Formula, Symmetry, Case, Method, Remark, Result, expt.
AlN, "F-43m, No. 216", -, PBE+D3(BJ)-ATM, -, computed smallest direct gap 4.149 eV, "AlN (F-43m): smallest direct gap 5.93 eV (film, spectroscopic ellipsometry)"
RuCoNiSi6, "P3m1, No. 156", +1.5% biaxial strain in the (0001) plane, PET-OMat-S (machine-learned potential), -, "energy relative to the unstrained cell 3.298 meV/atom; mean in-plane stress, positive in tension 2.681 GPa", -
MgCo6Ga6, "P6/mmm, No. 191", -, PBE, doubtful, net moment 0.3 μB per atom, -
Ti3Co3Ge2Si, P-6, -, PET-OMat-S (machine-learned potential), -, energy of formation -0.7 eV per atom, -
CdZnW2O8, P2, -1.2% uniaxial strain along [100], PBE, -, "energy relative to the unstrained cell 0.625 meV/atom; uniaxial stress, positive in tension -1.405 GPa", -
SnSi2C3, Imm2, -, PBEsol, -, mean electron mass 0.29 electron masses, -
SrMg, Pm-3m, -, PBEsol+D3(BJ), -, volume 33 Å³ per atom, -
B19 MoPt, -, -, PBEsol, -, volume 15 Å³ per atom, -